Computed values

Q: What does DFT (r2SCAN) give for cubic Laves phase LuAl2 in Fd-3m?
A: The cell volume per atom is 19.0 Å^3/atom.

Task: estimate the rev-vdW-DF2 result for Mn2Ge2Se3Te in Pm.
Answer: cell volume per atom 22.2 Å^3/atom

Task: estimate the DFT (PBE) result for Pb5SSeTe3 in I4mm (+1.6% uniaxial strain along [001]).
Answer: cell volume per atom 33.3 Å^3/atom

Q: What does DFT (PBEsol) give for the hafnium zirconium niobium oxide HfZr2NbO8 in C222?
A: The cell volume per atom is 13.8 Å^3/atom.

Q: What does optB88-vdW give for anti-litharge cuprous iodide (-2% uniaxial strain along [110])?
A: The cell volume per atom is 27.0 Å^3/atom.
As measured, unstrained CuI (F-43m) has a volume of 29.08 Å³/atom (diffraction).

Task: estimate the DFT (LDA) result for the Mn-Co-Al compound MnCoAl2 in P4/mmm.
Answer: cell volume per atom 11.5 Å^3/atom

Task: estimate the GFN1-xTB (tight binding) result for Ge5Si3 in P3m1 (+2.4% biaxial strain in the (0001) plane).
Answer: cell volume per atom 24.2 Å^3/atom

Q: What does DFT (PBEsol) give for tetragonal PbTiO3 in P4mm (-1.5% biaxial strain in the (001) plane)?
A: The cell volume per atom is 12.9 Å^3/atom.
As measured, unstrained PbTiO3 (P4mm) has a volume of 12.68 Å³/atom (298 K, diffraction).

Task: estimate the rigid-ion Morse (force field) result for Ba2SrTi3O9 in Cmmm (+0.8% uniaxial strain along [100]).
Answer: cell volume per atom 12.6 Å^3/atom

Q: What does DFT (PBEsol) give for L11 NiCu (-3.6% biaxial strain in the (0001) plane)?
A: The cell volume per atom is 10.3 Å^3/atom.

Task: estimate the DFT (PBEsol) result for MoAs (molybdenum monoarsenide) in I4_1md (+0.5% biaxial strain in the (001) plane).
Answer: cell volume per atom 16.0 Å^3/atom

Q: What does DFT (PBE) give for Ni2Pt2GeSi3 in Pm (-1.6% uniaxial strain along [010])?
A: The cell volume per atom is 14.2 Å^3/atom.

Task: estimate the DFT (PBE) result for Cd4Mg3SeTe6 in R3m.
Answer: cell volume per atom 34.6 Å^3/atom

Task: estimate the SevenNet-l3i5 (machine-learned potential) result for the Mg-Pd-Cu compound Mg3PdCu8 in P-4m2.
Answer: cell volume per atom 14.0 Å^3/atom

Q: What does DFT (PBE) give for the silver lithium copper telluride AgLiCu2Te2 in P-3m1?
A: The cell volume per atom is 19.8 Å^3/atom.

Q: What does MACE-MPA-0 (machine-learned potential) give for NaNbO3 in Amm2?
A: The cell volume per atom is 13.1 Å^3/atom.
When NaNbO3 (Pbcm) is measured, the volume is 11.88 Å³/atom (diffraction).

Task: estimate the PET-MAD-S 1.6 (machine-learned potential) result for MgZrRuIn in P4mm (+3% uniaxial strain along [110]).
Answer: cell volume per atom 19.3 Å^3/atom

Q: What does DFT (LDA) give for In4AlAsSb4 in P4mm?
A: The cell volume per atom is 26.3 Å^3/atom.

Q: What does DFT (PBE) give for Li2CuN in P3m1 (+1.5% uniaxial strain along [11-20])?
A: The cell volume per atom is 11.4 Å^3/atom.

Q: What does PBE+D3(BJ) give for WMo2VS8 in P3m1 (+1% uniaxial strain along [11-20])?
A: The cell volume per atom is 17.2 Å^3/atom.

Q: What does DFT (PBE) give for HfTiGe2Si2 in C2 (-0.8% uniaxial strain along [001])?
A: The cell volume per atom is 16.1 Å^3/atom.

Q: What does MACE-MPA-0 (machine-learned potential) give for ST12 germanium (-0.75% uniaxial strain along [110])?
A: The cell volume per atom is 21.9 Å^3/atom.
In the lab, unstrained Ge (P43212) shows a volume of 20.45 Å³/atom (diffraction).

Task: estimate the PET-MAD-S 1.6 (machine-learned potential) result for the Au-Pd compound Au3Pd in Pmmn.
Answer: cell volume per atom 17.1 Å^3/atom

Task: estimate the MACE-MPA-0 (machine-learned potential) result for Zr4Al3C6 in P63/mmc (-1.5% uniaxial strain along [0001]).
Answer: cell volume per atom 12.3 Å^3/atom

Task: estimate the SevenNet-0 (machine-learned potential) result for the magnesium cadmium oxide MgCd3O4 in Cm.
Answer: cell volume per atom 15.8 Å^3/atom

Task: estimate the GFN1-xTB (tight binding) result for Ge3Si5 in R3m.
Answer: cell volume per atom 22.8 Å^3/atom

Task: estimate the DFT (PBEsol) result for the tungsten molybdenum nitride W5Mo2N7 in P-6m2 (-1% uniaxial strain along [0001]).
Answer: cell volume per atom 10.0 Å^3/atom

Task: estimate the DFT (PBEsol) result for TaVCN in R3m.
Answer: cell volume per atom 9.8 Å^3/atom

Q: What does DFT (PBEsol) give for CsRbBi2F8 in P2/m (-0.5% biaxial strain in the (010) plane)?
A: The cell volume per atom is 18.8 Å^3/atom.

Q: What does SCAN give for NaCl-type silver monofluoride?
A: The cell volume per atom is 14.7 Å^3/atom.
When AgF (Fm-3m) is measured, the volume is 14.89 Å³/atom (diffraction).

Task: estimate the DFT (PBE) result for t-hafnium dioxide (+0.8% biaxial strain in the (001) plane).
Answer: cell volume per atom 11.5 Å^3/atom
Experimentally, unstrained HfO2 (P21/c) has a volume of 11.53 Å³/atom (diffraction).

Q: What does PET-OMAD-S (machine-learned potential) give for SnSiS4 in I-4?
A: The cell volume per atom is 24.8 Å^3/atom.